First-principles data

We ran r2SCAN on Na2CdGeF8 in No. 65 and found that its non-SOC r2SCAN band gap is 4.95 eV.

We ran r2SCAN on LiZnCl3 in No. 36 and found that its non-SOC r2SCAN band gap is 5.00 eV.

We ran r2SCAN on C4H2CsN3O4 in No. 14 and found that its non-SOC r2SCAN band gap is 3.71 eV.

When MgSn2Br6 in C2/m is calculated with r2SCAN, the non-SOC r2SCAN band gap is 2.87 eV.

We ran r2SCAN on Pt(NH3)4Cl2·4NH3 in No. 14 and found that its non-SOC r2SCAN band gap is 4.49 eV.

When LaPdBr in No. 164 is calculated with r2SCAN, the non-SOC r2SCAN band gap is 0.87 eV.

When Rb3CeSc3Se8 in No. 166 is calculated with r2SCAN, the non-SOC r2SCAN band gap is 1.01 eV.

When SnGeS4 in C2/m is calculated with r2SCAN, the non-SOC r2SCAN band gap is 1.27 eV.

When V2Fe3Ge2 in No. 160 is calculated with r2SCAN, the non-SOC r2SCAN band gap is 0.46 eV.

We ran r2SCAN on Cs2CO3 in No. 62 and found that its non-SOC r2SCAN band gap is 3.69 eV.

When KTaF6 in No. 132 is calculated with r2SCAN, the non-SOC r2SCAN band gap is 7.10 eV.

When In7RhGeO8 in F-43m is calculated with r2SCAN, the non-SOC r2SCAN band gap is 1.11 eV.

When skippenite (Bi2TeSe2) in R-3m is calculated with r2SCAN, the non-SOC r2SCAN band gap is 1.01 eV. In the lab, Bi2TeSe2 (alloy, R-3m) shows a band gap of 0.25 eV (ARPES at 10-80 K).

We ran r2SCAN on Co3IrSb12 in R-3 and found that its non-SOC r2SCAN band gap is 0.18 eV.

We ran r2SCAN on Ce2ThO6 in I4/mmm and found that its non-SOC r2SCAN band gap is 2.13 eV.

We ran r2SCAN on RbGaMo2O8 in No. 164 and found that its non-SOC r2SCAN band gap is 4.48 eV.